Calculated properties

## 4H-Ge
SG4 results
average volume per atom: 22.6 Å3/atom
experiment: Ge (Fd-3m): volume = 22.63 Å³/atom (298 K, diffraction)

## Y-Ir-Cu compound Y2Ir2Cu [Immm], uniaxial strain ∥ [010]: -4.5%
r2SCAN results
average volume per atom: 19.3 Å3/atom

## calcium lanthanum tantalum oxide (Ca2LaTaO6) [R-3], (0001) in-plane biaxial strain of -0.8%
MACE-MPA-0 (machine-learned potential) results
average volume per atom: 14.7 Å3/atom

## hafnium titanium phosphide (Hf2Ti2P) [P-3m1]
PBEsol results
average volume per atom: 18.6 Å3/atom

## Nb-Ru-Ni-Al compound NbRuNiAl [I-4m2]
r²SCAN-L results
average volume per atom: 14.1 Å3/atom

## LaHgO6I [P312]
PBEsol results
average volume per atom: 14.8 Å3/atom

## beryllium lithium bromide (BeLi2Br4) [I-42m]
PET-OMAD-S (machine-learned potential) results
average volume per atom: 25.9 Å3/atom

## AgNCO [Cmcm], (100) in-plane biaxial strain of +1%
HSE06+D3 results
remark: doubtful: it relaxed to a cell whose proportions differ from the given one's by over 8%
average volume per atom: 15.9 Å3/atom